* ScZr₅C₆ (space group C2/m, no. 12), neutral vacancy on the C sublattice (VC): r2SCAN change of the net moment by a vacancy 0.92 μB
* MoRe₂B (space group Cmcm, no. 63): PBEsol volume 12 Å³/atom
* titanium diantimonide (space group Pnma, no. 62): r²SCAN+rVV10 bulk modulus 93 GPa; vs experimental value: TiSb2 (CuAl2-type, I4/mcm): bulk modulus = 91 GPa (resonant ultrasound spectroscopy)
* Ba₂CdHfO₅ (space group Pnma, no. 62): HSE06 calculated band gap 3.3 eV
* NaSrGaO3 (space group Pna21): r2SCAN bulk modulus 69 GPa
* K₂Na₂Bi₂Si₂O₇(CO₃)₂ (space group C2, no. 5): r²SCAN+rVV10 mean electron mass 0.96 m_e
* RbMo2O4F5 (space group Imm2), (010) surface: HSE06, as a correction to r²SCAN+rVV10 ionisation energy by HSE06 10.02 eV, electron affinity by HSE06 at the most stable face 5.48 eV
* CsSc₄Fe₂Te₂ (space group P4/mmm, no. 123): r2SCAN energy of formation -0.7 eV/atom